DFT results

Au3Ag2In (space group P-6m2) / HSEsol / D(E) averaged from about 0.2 eV below to about 0.2 eV above EF 0.237 states/eV per atom
GaAlSb2 (space group R3m) / HSE06 (remark: doubtful: it includes the strain energy of another functional's geometry) / E_form -0.26 eV atom⁻¹
MgZn4Se2Te3 (space group I-4m2), +1.2% axial strain in the [001] direction / LDA / calculated lowest direct bandgap 0.915 eV
tellurium (space group Pm-3m), under an applied pressure of 1.5 GPa / HSE06 / volume 30.8 Å3/atom [experiment: Te (P3121) at ambient pressure: volume = 33.94 Å³/atom (diffraction)]
CsYSeTe (space group R3m) / PET-OMat-S (machine-learned potential) / GH 17.99 GPa / Young's modulus E in the Hill approximation 44.95 GPa / C11 54.34 GPa / C12 15.56 GPa / C13 17.91 GPa / C33 57.30 GPa
MoSbBi (space group I4/mmm), under an applied pressure of 1 GPa / rVV10 (remark: without LO-TO splitting) / ω_max(Γ) 226 cm-1
CeHCl2 (space group P63/mmc) / LDA / magnetization M 0.25 Bohr magnetons per atom
Mg2ScWS5O (space group P1) / SCAN+rVV10 (remark: doubtful: it includes the strain energy of another functional's geometry) / E_form -1.51 eV atom⁻¹